Calculated properties

According to r2SCAN+rVV10, LaCuZnAs2 (space group P3m1) has a V/N of 21 A^3/atom.
At the DFT (r2SCAN) level, the Pt-Ga-Al compound Pt3Ga2Al4 (space group P-3m1) shows a V/N of 17 A^3/atom.
According to r2SCAN+rVV10, RbSeH (space group P4/nmm) has a V/N of 25 A^3/atom.
According to DFT (r2SCAN), Na3TaO4 (sodium orthotantalate) (space group C2/m) has a V/N of 14 A^3/atom.
At the DFT (r2SCAN) level, Li3C (lithium carbide) (space group R-3m) shows a V/N of 12 A^3/atom.
According to r2SCAN+rVV10, KPb3SbTe5 (space group C2/m) has a V/N of 35 A^3/atom.
At the DFT (r2SCAN) level, LaBi2O4I (space group P4/mmm) shows a V/N of 20 A^3/atom. When LaBi2O4I (P4/mmm) is measured, the volume is 19.32 Å³/atom (diffraction).
At the DFT (r2SCAN) level, Mg2Pt2Al5B (magnesium platinum aluminum boride) (space group P4/mbm) shows a V/N of 16 A^3/atom.
According to r2SCAN+U, YCrF6 (yttrium chromium fluoride) (space group R-3) has a V/N of 11 A^3/atom.
According to DFT (r2SCAN), WOBr3 (tungsten oxytribromide) (space group C2/m) has a V/N of 27 A^3/atom.
According to DFT-PBEsol, Zr2Co (space group I4/mcm) has a V/N of 18 A^3/atom. In the lab, it shows a volume of 18.62 Å³/atom (diffraction).
According to r2SCAN+rVV10, Ge3Cl4F4 (space group C2) has a V/N of 22 A^3/atom.